{"formula": "HfN", "sg": "Fm-3m, no. 225", "case": "at the lattice parameters of TiN", "xc": "MACE-MPA-0 (machine-learned potential)", "shear modulus (Hill average) [GPa]": 227.2, "Young's modulus (Hill average) [GPa]": 602.4, "elastic constant C11 [GPa]": 1151, "elastic constant C12 [GPa]": 288.0, "elastic constant C44 [GPa]": 143.4, "Poisson's ratio (Hill average)": 0.326, "measured": "unstrained HfN (cubic, Fm-3m): shear modulus = 202 GPa, Poisson's ratio = 0.25; unstrained HfN (rock salt, Fm-3m): Young's modulus = 411 GPa"}
{"formula": "ZrRuSiN", "sg": "R3m, no. 160", "xc": "DFT (LDA)", "volume [Å³/atom]": 13.7}
{"formula": "Hf3Ru3As2P", "sg": "P-6, no. 174", "case": "(11-20)-plane biaxial strain: +3%, cell clamped out of plane", "xc": "DFT (PBEsol)", "density of states within about 0.2 eV of the Fermi level [states/eV per atom]": 0.563, "mean in-plane stress, positive in tension [GPa]": 12.80}
{"formula": "InZrCN", "sg": "P4/mmm, no. 123", "xc": "AM05", "calculated band gap [eV]": 0.00}
{"formula": "In3Al2NP4", "sg": "R3m, no. 160", "xc": "PET-OMat-S (machine-learned potential)", "remark": "without LO-TO splitting", "highest zone-center phonon [cm-1]": 495}
{"formula": "rock-salt ZrC", "sg": "Fm-3m", "xc": "RPBE+SOC", "volume [Å³/atom]": 13.3, "measured": "volume = 12.98 Å³/atom (298 K, diffraction)"}
{"formula": "GeSiC2", "sg": "P3m1, no. 156", "xc": "DFT (PBEsol)", "lattice constant a [Å]": 3.147, "lattice constant c [Å]": 5.179, "density [g/cm³]": 4.665, "mean distance to the nearest neighbour [Å]": 1.909, "shortest distance from Ge to its first shell of neighbours [Å]": 1.945, "longest distance from Ge to its first shell of neighbours [Å]": 1.993}
{"formula": "Fe2CoNi5", "sg": "Pmmm", "case": "-2.4% biaxial strain in the (100) plane, other dimensions held", "xc": "DFT (PBEsol)", "magnetic moment [μB/atom]": 1.28}